DFT results

Calculations on tetragonal MgBeTe<sub>2</sub> (space group I-42d) with r²SCAN+rVV10 yield a calculated least direct gap of 2.47 eV.

With r²SCAN+rVV10, we obtain for trigonal Hf<sub>2</sub>GeTe<sub>2</sub> (space group P-3c1) a volume of 26.6 Å³/atom.

Calculations on tetragonal ZnAl<sub>4</sub>As<sub>4</sub>Te (space group I-4) with DD-r²SCANH with spin-orbit coupling yield an excess of the least direct gap over the band gap by DD-r2SCANH of 0.46 eV.

Calculations on tetragonal BaZnIn<sub>6</sub> (space group P4/mmm) with r²SCAN yield an energy of formation of -0.32 eV/atom.

As measured, CaCO3 (Pnma) has a bulk modulus of 65.4 GPa (aragonite, powder, 298 K, high-pressure synchrotron X-ray diffraction). Calculations on aragonite (CaCO<sub>3</sub>) with r²SCAN yield a bulk modulus of 77 GPa.

Calculations on a monoclinic CaLa<sub>2</sub>ZrO<sub>6</sub>(010) slab (space group P2<sub>1</sub>/c) (against: GaAs) with band alignment (HSE06, as a correction to r²SCAN) (remark: about 0.3 eV less on a face of like energy) yield a barrier for holes from GaAs by HSE06 of 1.36 eV and a limiting barrier from GaAs by HSE06 at the most stable face of 1.36 eV.

Calculations on the (021) surface of RbBa2AgHg2Se2S2F2 (space group C2/m) with r²SCAN yield a surface energy of 0.34 J/m2.

With r²SCAN, we obtain for orthorhombic Mn<sub>2</sub>Fe<sub>2</sub>GeAs (space group Pmma) a net moment of 0.88 μB/atom.

Calculations on Vac<sub>N</sub><sup>0</sup> in orthorhombic Hf<sub>3</sub>N<sub>4</sub> (space group Imma) (N-rich) with GGA-PBEsol yield a defect formation energy of 3.13 eV.

With r²SCAN+rVV10, we obtain for Ag2In2Te3Se (space group C2) a shear modulus of 13 GPa and a Young's modulus of 37 GPa.

Calculations on a tetragonal ordered GeTe<sub>0.4</sub>S<sub>1.6</sub>(312) slab (space group I-4) with r²SCAN yield a surface energy of 0.44 J/m2.

With r²SCAN, we obtain for a tetragonal PaTa(110) slab (space group P4/nmm) a work function of 3.87 eV.

With revTPSS, we obtain for orthorhombic ScMoN<sub>2</sub> (space group Pnma) an energy of formation of -1.28 eV/atom.

With r²SCAN, we obtain for monoclinic Sr<sub>2</sub>BiAlO<sub>6</sub> (space group P2<sub>1</sub>/c) a net moment of 0.00 μB/atom.

Calculations on tetragonal TaMo<sub>2</sub>B<sub>2</sub> (space group P4/mbm) with r²SCAN+rVV10 yield a calculated band gap of 0.00 eV.

Calculations on trigonal Ge<sub>3</sub>I<sub>4</sub>Br<sub>2</sub> (space group P-3m1) with r²SCAN+D4 yield a shear modulus of 8 GPa and a Young's modulus of 22 GPa.

Calculations on orthorhombic Rh<sub>3</sub>Sn<sub>4</sub>Sb<sub>3</sub>O<sub>20</sub> (space group Cmm2) (elements: metals) with LDA yield an energy of the cheapest swap of two unlike atoms of -0.39 eV.

With r²SCAN+rVV10, we obtain for CsTi9In2Bi5 (space group Amm2) (remark: the magnetic order is undecided) a largest atomic moment of 1.01 μB, a magnetisation of 0.13 T and a size of the spin polarisation at Fermi level of 1 %.

With r²SCAN, we obtain for monoclinic Sr<sub>2</sub>BiInO<sub>6</sub> (space group P2<sub>1</sub>/c) a bulk modulus of 134 GPa.

Calculations on Zn4Be12PoSe15 (space group Cm) with r²SCANh yield a calculated band gap of 2.75 eV.

Calculations on trigonal Sc<sub>4</sub>Zr<sub>14</sub>C<sub>16</sub>SeCl<sub>3</sub> (space group P-3m1) with a learned potential, on a structure that the potential relaxed and DFT didn't yield a volume by a learned potential, on a structure that it relaxed and DFT didn't of 14.33 Å³ per atom, a formation energy by a learned potential, on a structure that it relaxed and DFT didn't of -1.157 eV per atom and an energy above rivals by a learned potential, on a structure that it relaxed and DFT didn't of 65 meV per atom.

Calculations on the (110) surface of PdCu3N (space group Pm-3m) with r²SCAN yield a work function of 4.67 eV.

With r²SCAN, we obtain for MnFeIr2 (space group Cmcm) a net moment of 0.09 μB/atom.

With r²SCAN, we obtain for Pt2NiGa (space group Pmmn) a net moment of 0.00 μB/atom.